First-principles data

Experimentally, ZnTe (F-43m) has a density of 5.51 g/cm³ (300 K) and a = 6.101 Å. PBE predicts that sphalerite zinc telluride has a density of 5.460 g/cm³, a mean distance to the nearest neighbour of 2.671 Å, a lattice constant a of 6.169 Å and a mean distance from the Te site to its 4 nearest neighbours of 2.671 Å.

Experimentally, NiSi (Pnma) has a = 5.175, b = 3.332, c = 5.609 Å (diffraction, on the paper's own axes). Experimentally, unstrained NiSi (Pnma) has a density of 5.93 g/cm³. PBEsol predicts that orthorhombic nickel monosilicide (space group Pnma) (-0.8% equibiaxial strain in (001)) has a lattice constant a of 5.048 Å, a lattice constant b of 3.352 Å, a lattice constant c of 5.564 Å, a density of 6.122 g/cm³, a mean distance to the nearest neighbour of 2.261 Å and a shortest distance from Si to its first shell of neighbours of 2.261 Å.

PBE predicts that η-Sn$_{4}$Au (space group Ccce) (-0.8% equibiaxial strain in (010)) has a density of states within about 0.2 eV of the Fermi level of 0.454 states/eV per atom and a mean in-plane stress, positive in tension of -0.750 GPa.

PBE+U gives Gd2Ru5Ga9 (space group I4/mmm) an energy of formation of -0.5 eV/atom.